PBE0 predicts that chalcopyrite MnGeAs2 has a volume of 23.9 Å³/atom.
PBEsol predicts that Ca4GdO(BO3)3 (Cm, #8) has a spin moment of Gd of 6.76 μB.
revPBE gives orthorhombic OsB2 a volume of 9.3 Å³/atom. Experiment gives it a volume of 9.18 Å³/atom (diffraction).
r²SCAN predicts that Cu3SbSe4 (I-42m, #121) has an elastic constant C33 of 84.5 GPa, an elastic constant C44 of 32.8 GPa and an elastic constant C66 of 31.3 GPa.